Computed values

- Li₂PdP₂O₇ [Imma], under uniaxial strain of +1.5% in the [100] direction: PET-OMAD-S (machine-learned potential) E(ε) − E(0) 0.224 meV atom⁻¹, uniaxial stress (tension positive) 0.323 GPa
- CdZnSn₂O₆ [R3], R3 chemical order, 54% hetero-pairs: PBEsol effective mass of electrons 0.17 m0
- SrAl6HfO12 [C2], +1.5% biaxial strain in the (001) plane, other dimensions held: HSE06@PBE calculated band gap 5.08 eV
- InGaO₃ [Cm]: PBEsol (remark: doubtful) hole eff. mass (directional harmonic avg.) 5.371 m0
- KGaF4 [I-4m2]: r2SCAN (remark: doubtful: it includes the strain energy of another functional's geometry) formation energy from the elements -2.89 eV atom⁻¹
- LaYC2I2 [Cm]: PBE+D3(BJ) density of states within about 0.2 eV of the Fermi energy 0.297 states/eV per atom
- AgCu₂Al₃ [Fmm2]: PET-OMat-S (machine-learned potential) (remark: without LO-TO splitting) maximum zone-center phonon frequency (no LO-TO splitting) 316 1/cm
- anatase HfO2 [I41/amd]: PBEsol mean clamped-ion dielectric constant 4.059, directionally averaged long-wavelength refractive index 2.015, optical birefringence (extraordinary minus ordinary) -0.020; vs measured: HfO2 (phase not stated): electronic permittivity = 4 (from refractive index squared), refractive index = 1.95 (infrared)
- Cr₅BSi₃ [P6₃/mcm]: PBE a-axis length 7.005 Å, c 4.707 Å; vs measured: a = 7.06, c = 4.73 Å (D8_8, approximate composition)
- VSnSe₄ [P2/m], in the VSnS₄ lattice: PBE+D3(BJ) density of states within about 0.2 eV of the Fermi energy 0.493 states/eV per atom, DOS spin polarization near EF 44.36 %, highest spin magnetic moment among all atomic sites 0.840 Bohr magnetons
- MoNbCo₆ [P4/mmm]: PBEsol density of states within about 0.2 eV of the Fermi energy 0.930 states/eV per atom
- ScAlGa₂O₆ [Cm]: MACE-MPA-0 (machine-learned potential) compression modulus 136 GPa
- HfZrN₂F₂ [P4̄m2], under uniaxial strain of +1% in the [110] direction: GW (G0W0 from PBE) calculated Eg^dir 4.961 eV
- AlBNAs [Pmm2], at 8 gigapascals: TPSS density of states within about 0.2 eV of the Fermi energy 0.185 states/eV per atom, Fermi velocity averaged over the Fermi surface 8.629 10⁵ m/s
- RbKBrI [P4/mmm], biaxially strained by +3.6% in the (001) plane: revPBE+D3 effective mass of electrons 0.41 m0
- Hf₅TaN₆ [P2/m]: PET-OMat-S (machine-learned potential) compression modulus 268 GPa
- W₂MoN₃ [Amm2], biaxially strained by -3% in the (010) plane: MACE-MPA-0 (machine-learned potential) mean atomic volume 9.5 Å³/atom
- Hf₃Si₃N₈ [R3]: PBEsol hole eff. mass (directional harmonic avg.) 1.490 m0
- RuAl₂ [I4/mmm], biaxially strained by -1% in the (001) plane: PBEsol lowest optical phonon frequency at Γ (imaginary shown as negative) 255.5 1/cm
- MgZnO₂ [Pmn2₁], under uniaxial strain of -1.6% in the [001] direction: PBE (remark: without LO-TO splitting) maximum zone-center phonon frequency (no LO-TO splitting) 603 1/cm
- Fe₃Sn [Fm3̄m], ISPIN = 1: r2SCAN (remark: doubtful: so small a gap may close between the k-points) calculated band gap 0.03 eV
- AgCrSe₂ [R3m], biaxially strained by -1.5% in the (112̄0) plane: PBE mean atomic volume 21.1 Å³/atom; vs measured: unstrained AgCrSe2 (R3m): volume = 20.74 Å³/atom (300 K, diffraction)
- Cu2GaAlO4 [P-3m1], +1% uniaxial strain along [0001]: PET-MAD-S 1.6+D3(BJ) (machine-learned potential) E(ε) − E(0) 1.606 meV atom⁻¹, uniaxial stress (tension positive) 5.037 GPa
- In₃Al₂GaP₃As₃ [Cm], under uniaxial strain of -3% in the [001] direction: PBE effective mass of electrons 0.07 m0
- SnBi [Fm3̄m]: PET-OMat-S (machine-learned potential) longitudinal acoustic velocity (polycrystalline average) 2.844 km/s, speed of sound (shear waves, polycrystal) 1.322 km/s, Debye temperature (elastic) 139.5 K
- spinel Sc₂CdS₄: LDA hole eff. mass (directional harmonic avg.) 0.387 m0
- NaLiTa2O6 [R3], +3% uniaxial strain along [1-100]: MACE-MPA-0 (machine-learned potential) E(ε) − E(0) 5.296 meV atom⁻¹, uniaxial stress (tension positive) 4.542 GPa
- TiVSi2 [Pmm2], +2.4% biaxial strain in the (010) plane, other dimensions held: PBE calculated band gap 0.00 eV
- trigonal Te, at 1 gigapascals: PBE+D3(BJ) a-axis length 4.253 Å, c 5.958 Å, theoretical density 6.812 g cm⁻³; vs measured: Te (hexagonal, helical chains, P3121) at ambient pressure: a = 4.45, c = 5.95 Å (295 K); Te (hexagonal-rhombohedral, P3121) at ambient pressure: density = 6.25 g/cm³
- Cd₂SSe [P3m1]: PBEsol mean atomic volume 26.3 Å³/atom
- Sr₃NbRu₂O₉ [Cmmm], biaxially strained by +2% in the (001) plane: revPBE calculated band gap 0.00 eV
- TaNbNi₂Al₄ [Cm], at 2.5 gigapascals: PBEsol a-axis length 8.870 Å, unit-cell edge length b 3.749 Å, c 7.530 Å, theoretical density 7.304 g cm⁻³, mean distance to the closest neighbouring atom 2.634 Å, min. Ta–1NN distance 2.658 Å